Simulation summary

Within PBE, BiSbO2Te2 in Cmmm (P = 3 GPa) is found to have an average volume per atom of 23.5 Å^3/atom.

Within PET-OMat-S (machine-learned potential), RuNiAl2 in P4/mmm ((001) in-plane biaxial strain of -3%) is found to have an average volume per atom of 12.4 Å^3/atom.

Within PBEsol, AgNa4Cl5 in Immm ((001) in-plane biaxial strain of -3%) is found to have an average volume per atom of 20.8 Å^3/atom.

Within PBE+D3(BJ), CdZnO2 in P3m1 ((0001) in-plane biaxial strain of -1%) is found to have an average volume per atom of 14.1 Å^3/atom.

Within HSE06@PBE, an isolated sheet of AlBP2 is found to have a calculated electronic band gap of 2.34 eV.

Within PET-OMat-S (machine-learned potential), zinc-blende ZnS in F-43m ((001) in-plane biaxial strain of -1.5%) is found to have a lowest zone-center optical phonon frequency (negative if imaginary) of 265.2 cm-1.

In experiments on TiO2 (P21/c) at ambient pressure, the volume is 8.68 Å³/atom (diffraction). Within SevenNet-l3i5 (machine-learned potential), baddeleyite-type TiO2 in P21/c (P = 7.5 GPa) is found to have an average volume per atom of 9.5 Å^3/atom.

Within SevenNet-0 (machine-learned potential), SnSrTi2O6 in Fm-3m is found to have an average volume per atom of 12.3 Å^3/atom.

Within PBEsol, Pb3VN3 in Cmcm is found to have an electronic DOS in a window of about ±0.4 eV centered on the Fermi energy of 0.340 states/eV per atom.

Measurements on Li2MnO3 (monoclinic layered honeycomb, C2/m) at ambient pressure find an ordered moment of 2.29 μB (single crystal, for Mn, 10 K, single-crystal neutron diffraction). Within LDA+U, layered Li2MnO3 in C2/m (P = 12 GPa) is found to have a highest spin magnetic moment among all atomic sites of 2.838 μB.

Within PET-OMat-S (machine-learned potential), HfZrO4 in I-4m2 (strained +1.5% in shear between [110] and [001]) is found to have an energy difference ΔE with respect to the unstrained lattice of 0.313 meV per atom and a shear stress of 0.437 GPa.

Within HSE06, GaAl2PAs2 in P3m1 is found to have a calculated minimum direct energy gap of 2.068 eV.